{"compound": "monoclinic Sc2Y3SiTe5", "space_group": "C2/m", "system": "+1.6% equibiaxial strain in (010)", "method": "r2SCAN+D3(BJ)", "density of states within about 0.4 eV of the Fermi level [states/eV per atom]": 0.310, "energy relative to the unstrained cell [meV/atom]": 6.376, "mean in-plane stress, positive in tension [GPa]": 2.082}
{"compound": "orthorhombic Pt2Mn", "space_group": "Pnma", "method": "r²SCAN", "density of states within about 0.4 eV of the Fermi level [states/eV per atom]": 0.528, "largest spin moment on one atom [μB]": 3.959}
{"compound": "monoclinic Au2Ag4Pd3Mn2", "space_group": "C2/m", "system": "spin-polarized, FM", "method": "GGA-PBEsol", "density of states within about 0.4 eV of the Fermi level [states/eV per atom]": 0.386, "spin polarisation near the Fermi level [%]": -26.04, "largest spin moment on one atom [μB]": 4.036}
{"compound": "trigonal Mo3NbSe6Te2", "space_group": "P3m1", "system": "-0.8% equibiaxial strain in (0001)", "method": "r2SCAN+D3(BJ)", "remark": "doubtful: the average over energy may be far from the value at the Fermi level itself, and can even change the other way", "density of states within about 0.4 eV of the Fermi level [states/eV per atom]": 0.264}
{"compound": "orthorhombic Al2CoSO8", "space_group": "Cmmm", "method": "DFT-LDA", "density of states within about 0.4 eV of the Fermi level [states/eV per atom]": 0.280, "spin polarisation near the Fermi level [%]": -47.36, "largest spin moment on one atom [μB]": 0.638}
{"compound": "Al2TaC2", "space_group": "C2/m", "system": "C2/m order", "method": "TASK", "density of states within about 0.4 eV of the Fermi level [states/eV per atom]": 0.248}
{"compound": "ZrPtGe", "space_group": "Pnma", "system": "-0.5% biaxial strain in the (001) plane", "method": "LAK", "density of states within about 0.4 eV of the Fermi level [states/eV per atom]": 0.226}
{"compound": "monoclinic CrPdSe4", "space_group": "P2/m", "system": "ISPIN = 1", "method": "DFT-LDA", "density of states within about 0.4 eV of the Fermi level [states/eV per atom]": 0.884}
{"compound": "monoclinic Pd4Zr2HfAs4", "space_group": "Pm", "system": "uniaxial strain ∥ [001]: +2.25%", "method": "BLYP", "remark": "doubtful: the average over energy may be far from the value at the Fermi level itself, and can even change the other way", "density of states within about 0.4 eV of the Fermi level [states/eV per atom]": 0.244}
{"compound": "monoclinic VNb2N3", "space_group": "Cm", "method": "optB86b-vdW", "density of states within about 0.4 eV of the Fermi level [states/eV per atom]": 0.296}
{"compound": "orthorhombic CrSb2", "space_group": "Pnn2", "system": "uniaxial strain ∥ [100]: -1%", "method": "DFT-LDA", "density of states within about 0.4 eV of the Fermi level [states/eV per atom]": 0.429, "largest spin moment on one atom [μB]": 2.895, "observed": "unstrained CrSb2 (orthorhombic marcasite, Pnnm): ordered moment 1.9 μB (for Cr, neutron diffraction)"}
{"compound": "orthorhombic InSb", "space_group": "Cmcm", "system": "-1% equibiaxial strain in (010)", "method": "DFT-LDA", "density of states within about 0.4 eV of the Fermi level [states/eV per atom]": 0.405}